Calculated properties

r2SCAN predicts that Sc3GaGe (#65) has a volume of 20.3 Å³/atom.
r2SCAN+rVV10 gives Tl3InCl6 (#14) a volume of 29.3 Å³/atom.
r2SCAN+D4 predicts that ZrI3 (#190) has a volume of 37.9 Å³/atom. In experiments on ZrI3 (P63/mcm), the volume is 37.78 Å³/atom (diffraction).
r2SCAN+rVV10 predicts that Mn3CrS4 (#6) has a volume of 20.8 Å³/atom.
r2SCAN predicts that SrClF (#109) has a volume of 20.8 Å³/atom. In experiments on SrClF (P4/nmm), the volume is 19.74 Å³/atom (diffraction).
r2SCAN predicts that EuZr4S5 (P63/mmc) has a volume of 18.9 Å³/atom.
BEEF-vdW predicts that L21 Mn2CrAl (Fm-3m) has a volume of 11.9 Å³/atom.
r2SCAN+rVV10 predicts that MoBrF2 (#71) has a volume of 20.2 Å³/atom.
r2SCAN predicts that CuZnBS3 (#21) has a volume of 15.8 Å³/atom.
r2SCAN+rVV10 predicts that tetragonal BaNi2As2 (I4/mmm) has a volume of 19.8 Å³/atom.
r2SCAN predicts that Sc2VH6 (#71) has a volume of 8.1 Å³/atom.
r2SCAN+rVV10 predicts that Zr2SbSe5I (#12) (spin-restricted) has a volume of 28.5 Å³/atom.
r2SCAN predicts that Hf3MoRe5 (P-3m1) has a volume of 17.2 Å³/atom.
r2SCAN+U+rVV10 predicts that ZnFeScO4 (#160) has a volume of 11.4 Å³/atom.
r2SCANh gives vacancy-ordered double perovskite Rb2TeCl6 (#225) a volume of 30.4 Å³/atom. In the lab, Rb2TeCl6 (Fm-3m) shows a volume of 29.66 Å³/atom (diffraction).
rev-vdW-DF2 predicts that CsGeBr2Cl (#8) has a volume of 33.4 Å³/atom.
r2SCAN predicts that ReCl6 (#225) has a volume of 32.2 Å³/atom.
PBE gives BaSrEr2Se4S (#63) a volume of 28.9 Å³/atom.
r2SCAN predicts that Hf3Co2IrSn3 (P-62m) has a volume of 18.1 Å³/atom.
PBE gives Ce2Co3Al (#166) a volume of 16.0 Å³/atom.
PBE predicts that In2ZrF6 (#15) has a volume of 23.7 Å³/atom.
r2SCAN+rVV10 predicts that Ba2SbCl (#14) has a volume of 39.1 Å³/atom.
r2SCAN predicts that YTaN3 (#55) has a volume of 13.0 Å³/atom.
r2SCAN gives MgAl2Si2C4 (P-3m1) a volume of 10.8 Å³/atom.